Calculated properties

HSE06 hybrid DFT gives CsCdSb (space group P63/mmc) a calculated band gap of 0.8 eV. HSE06 hybrid DFT gives CsLuO2 (space group P63/mmc) a calculated band gap of 4.0 eV. r2SCAN+rVV10 predicts that laurionite-type Pb(OH)I has a calculated band gap of 3.2 eV. Measurements on LiNbO3 (R3c) find an optical gap of 3.8 eV (single crystal, approximate, absorption edge at 330 nm). vdW-DF-cx gives trigonal LiNbO3 a calculated band gap of 3.5 eV. HSE06 hybrid DFT gives NaCdVO4 (space group Cmcm, #63) a calculated band gap of 4.7 eV. r2SCAN meta-GGA predicts that Ba3Sr2Ge3 (space group I4cm) has a calculated band gap of 0.0 eV. HSE06 hybrid DFT predicts that LiIO2F2 (space group Cmcm, #63) has a calculated band gap of 5.7 eV. r2SCAN+rVV10 predicts that YBF (space group R-3m, #166) has a calculated band gap of 0.0 eV. r2SCAN meta-GGA gives Sc2InH2 (space group I4/mmm, #139) a calculated band gap of 0.0 eV. When BaTaO2N (perovskite, Pm-3m) is measured, the optical gap is 1.9 eV (powder, 298 K, diffuse reflectance onset). DD-r2SCANH with spin-orbit coupling gives BaTaO2N (space group P4mm, #99) a calculated band gap of 3.1 eV. When Ni3Sn (P63/mmc) is measured, the band gap is 0 eV (a metal, no gap). r2SCAN meta-GGA gives Ni3Sn (space group P63/mmc) a calculated band gap of 0.0 eV. r2SCAN+rVV10 gives KYO2 (space group P63/mmc, #194) a calculated band gap of 4.7 eV. HSE06 hybrid DFT predicts that Tl2PdI4 (space group P4/mmm) has a calculated band gap of 1.2 eV. HSE06 hybrid DFT predicts that CdAu2Se4 (space group P-4, #81) has a calculated band gap of 1.3 eV. As measured, ThO2 (Fm-3m) has a band gap of 5.5 eV (approximate). HSE06 hybrid DFT gives ThO2 (space group P-3m1, #164) a calculated band gap of 5.7 eV. DFT (PBE) predicts that VGa3 (space group I4/mmm, #139) has a calculated band gap of 0.0 eV. r2SCAN+rVV10 predicts that BaLaTi2S6 (space group P-6m2, #187) has a calculated band gap of 0.0 eV. HSE06 hybrid DFT gives Cs2OsO4 (space group I-42d, #122) a calculated band gap of 2.2 eV. r2SCAN meta-GGA predicts that LaCo6Ni6B6 (space group R-3m) has a calculated band gap of 0.0 eV. r2SCAN meta-GGA predicts that NaB3O5 (space group I-42d, #122) has a calculated band gap of 5.8 eV. HSE06 hybrid DFT predicts that chalcopyrite-type CuPN2 has a calculated band gap of 3.3 eV. HSE06 hybrid DFT predicts that NaLiSb2Te4 (space group R-3m) has a calculated band gap of 1.1 eV. HSE06 hybrid DFT gives NaMgBi (space group P4/nmm) a calculated band gap of 0.7 eV. r2SCAN meta-GGA predicts that LiCdBi (space group F-43m, #216) has a calculated band gap of 0.0 eV. DD-r2SCANH with spin-orbit coupling predicts that Cd(NO3)Br (space group P21, #4) has a calculated band gap of 5.5 eV. HSE06 hybrid DFT predicts that TlGe3TeI5 (space group P21/m, #11) has a calculated band gap of 2.1 eV. HSE06 hybrid DFT predicts that Ba2PbHfO6 (space group R-3, #148) has a calculated band gap of 3.8 eV. r2SCAN meta-GGA gives Rb2LiAlF6 (space group R-3m, #166) a calculated band gap of 8.5 eV. HSE06 hybrid DFT gives Ga3AsO6 (space group P-3) a calculated band gap of 5.0 eV. HSE06 hybrid DFT gives Al2CO (space group R-3m, #166) a calculated band gap of 1.4 eV. Measurements on PdTe2 (P-3m1) find a band gap of 0 eV (C6, a metal, no gap). rev-vdW-DF2 gives PdTe2 (space group P-3m1) a calculated band gap of 0.0 eV. HSE06 hybrid DFT predicts that Ca(OH)F (space group Pmn21, #31) has a calculated band gap of 6.9 eV.